Simulation summary

We ran GW (G0W0@PBE) on cubic Ca₃ZnO₄ (space group #221) and found that its theoretical bandgap is 2.3 eV. When HfSnS3Se (space group P3m1) (+2.4% uniaxial strain along [1-100]) is calculated with GW (G0W0@LDA), the theoretical bandgap is 1.0 eV. We ran DFT (PBEsol) on tetragonal ordered BaZr₀.₅Ti₀.₅O₃ (space group #123) and found that its theoretical bandgap is 1.9 eV. In experiments on BaZr0.5Ti0.5O3 (alloy, Pm-3m), the band gap is 3.3 eV (diffuse reflectance). We ran GLLB-SC on Ba2TiSnO6 (space group Fm-3m) (+1.2% biaxial strain in the (001) plane) and found that its theoretical bandgap is 5.0 eV. We ran LAK on tetragonal ordered Mg₀.₅Cd₀.₅CuO₂ (space group #99) (at 5 gigapascals) and found that its theoretical bandgap is 0.0 eV. We ran HSE06@PBE on trigonal ordered Si₀.₅Ge₀.₅ (space group #156) ([11̄00] axis strained uniaxially by +1%) and found that its theoretical bandgap is 0.8 eV. In the lab, Si0.5Ge0.5 (alloy, amorphous) shows an optical gap of 1.45 eV (film, hydrogenated a-Si,Ge:H, about 50 at.% Ge, glow discharge, Tauc plot). When rhombohedral GaScCl₆ (space group #146) is calculated with revPBE, the theoretical bandgap is 3.3 eV. When hexagonal ordered InSe₀.₅S₀.₅ (space group #187) is calculated with GW (G0W0@PBE), the theoretical bandgap is 1.1 eV. When InPS4 (space group I-4) (+3% uniaxial strain along [001]) is calculated with DFT (PBEsol), the theoretical bandgap is 2.3 eV. When unstrained InPS4 (I-4) is measured, the band gap is 3.44 eV. When trigonal MnZnO₂ (space group #156) (ferromagnetic) is calculated with DFT (PBE), the theoretical bandgap is 0.0 eV. When rhombohedral AuInNF (space group #160) is calculated with TPSS, the theoretical bandgap is 0.0 eV. We ran DFT (PBEsol) on A15 Mo₃Si (space group #223) (+1.5% [110]/[001] shear strain) and found that its theoretical bandgap is 0.0 eV. In the lab, unstrained Mo3Si (Pm-3n) shows a band gap of 0 eV (a metal, no gap).